Calculated properties

formula	symmetry	system	method	result	observed
Mg₁₄CuFeO₁₆	P4/mmm	-	PBEsol	net moment 0.1 μB/atom	-
cubic CsPbBr3	Pm-3m	-0.75% biaxial strain in the (001) plane	LDA	volume 38 Å³/atom	unstrained CsPbBr3 (Pm-3m): volume = 40.45 Å³/atom (diffraction)
dimagnesium plumbide	Fm3̄m	-	PET-OMat-S (machine-learned potential)	volume 28 Å³/atom	volume = 26.62 Å³/atom (diffraction)
ditantalum pentoxide	Cmmm	-	PBE	hole mass (harmonic mean over directions) 2.077 m_e	-